Calculated properties

At the HSE06 level, Zr5Pb3As (space group P6_3/mcm) shows a DOS within ~0.4 eV of E_F of 0.402 states/eV per atom. According to BEEF-vdW, tellurium at the phosphorus position in Ba5SbP2 (space group Fmmm) (1 of 8 replaced) has a DOS within ~0.4 eV of E_F of 0.634 states/eV per atom. At the HSE06 level, Hf2CoNi3Si4 (space group P-4m2) shows a DOS within ~0.4 eV of E_F of 0.321 states/eV per atom, a spin polarisation of the electronic states near the Fermi level of -1.00 % and a largest on-site spin moment of 1.424 Bohr magnetons. At the HSE12 level, neutral interstitial niobium in Rb2NbCl6 (space group Fm-3m) (36-atom host supercell) (remark: doubtful: the run may have ended in a false, metastable or unconverged electronic or spin state) shows a DOS within ~0.4 eV of E_F of 0.200 states/eV per atom. According to PBEsol, ordered Ge0.4Si0.6C (space group Imm2) has a DOS within ~0.4 eV of E_F of 0.141 states/eV per atom. According to LDA, neutral sulfur on the hafnium site in HfNbPtS6 (space group P3m1) (36-atom host supercell) has a DOS within ~0.4 eV of E_F of 0.238 states/eV per atom. At the r2SCAN level, oxygen at the carbon position (site 4 of 5) in Ta5TiC5Si (space group Cm) (10% O substitution) shows a DOS within ~0.4 eV of E_F of 0.328 states/eV per atom. At the optB88-vdW level, phosphorus at the sulfur position (next to 5 Cd and 1 Sn) in Cd3SnS4 (space group P4/mmm) (1 of 16 replaced) (remark: doubtful) shows a DOS within ~0.4 eV of E_F of 0.160 states/eV per atom. At the HSE06 level, MgSbAs (space group Cmc2_1) shows a DOS within ~0.4 eV of E_F of 0.100 states/eV per atom. According to HSE12, aluminum at the cobalt position in L12 TaCo3 (1 of 24 replaced) has a DOS within ~0.4 eV of E_F of 0.261 states/eV per atom. At the PBEsol level, a neutral iron monovacancy in LaFe4Al8 (space group I4/mmm) (26-atom host supercell) shows a DOS within ~0.4 eV of E_F of 0.639 states/eV per atom, a spin polarisation of the electronic states near the Fermi level of -27.42 %, a total magnetization of the cell of 9.063 Bohr magnetons and a largest on-site spin moment of 1.629 Bohr magnetons. At the r2SCAN+SOC level, tantalum at the niobium position in ScNbAs (space group P4/nmm) (1 of 8 replaced) shows a DOS within ~0.4 eV of E_F of 0.593 states/eV per atom. According to HSE12, Sc4AsS2 (space group P2_1/m) has a DOS within ~0.4 eV of E_F of 0.376 states/eV per atom. According to vdW-DF-cx, RuNi3Si4 (space group R3) has a DOS within ~0.4 eV of E_F of 0.304 states/eV per atom. At the r2SCAN-L level, TiSn3S5Se3 (space group P1) (remark: doubtful: the average over energy may be far from the value at the Fermi level itself, and can even change the other way) shows a DOS within ~0.4 eV of E_F of 0.247 states/eV per atom. According to PBEsol+D3(BJ), neutral interstitial barium in BaMgAgGa (space group R3m) (32-atom host supercell) has a DOS within ~0.4 eV of E_F of 0.632 states/eV per atom. According to r2SCAN, manganese at the zirconium position (next to 2 Nb and 6 Rh) in Zr6NbRh5 (space group C2/m) (1 of 12 replaced) has a DOS within ~0.4 eV of E_F of 0.682 states/eV per atom, a spin polarisation of the electronic states near the Fermi level of 7.39 %, a total magnetization of the cell of 4.682 Bohr magnetons and a largest on-site spin moment of 4.146 Bohr magnetons. According to vdW-DF2, L12 Fe3Pt (space group Pm-3m) has a DOS within ~0.4 eV of E_F of 1.338 states/eV per atom, a spin polarisation of the electronic states near the Fermi level of -30.16 % and a largest on-site spin moment of 2.581 Bohr magnetons. Experimentally, it has an ordered moment of 2.7 μB (for Fe). At the r2SCAN+rVV10+SOC level, neutral yttrium on the gallium site (5-fold site) in YGa6 (space group P4/nbm) (28-atom host supercell) shows a DOS within ~0.4 eV of E_F of 0.300 states/eV per atom. According to PBEsol, Cr3HfTi2N6 (space group P3m1) has a DOS within ~0.4 eV of E_F of 0.455 states/eV per atom, a spin polarisation of the electronic states near the Fermi level of 14.91 % and a largest on-site spin moment of 2.154 Bohr magnetons. According to r2SCAN+SOC, bismuth at the tellurium position (site 2 of 3) in In4HgTe3 (space group P2/c) (1 of 12 replaced) has a DOS within ~0.4 eV of E_F of 0.360 states/eV per atom. At the PBEsol level, I substituting for Se in Ni5InSe (space group P4/mmm) (1 in 4) shows a DOS within ~0.4 eV of E_F of 0.653 states/eV per atom. At the mBEEF level, neutral niobium on the tungsten site in TiNbW2Al12 (space group Pmmm) (32-atom host supercell) shows a DOS within ~0.4 eV of E_F of 0.255 states/eV per atom. At the r2SCAN level, neutral rhodium on the indium site in Ti3IrRhIn3 (space group P-6) (24-atom host supercell) shows a DOS within ~0.4 eV of E_F of 0.592 states/eV per atom.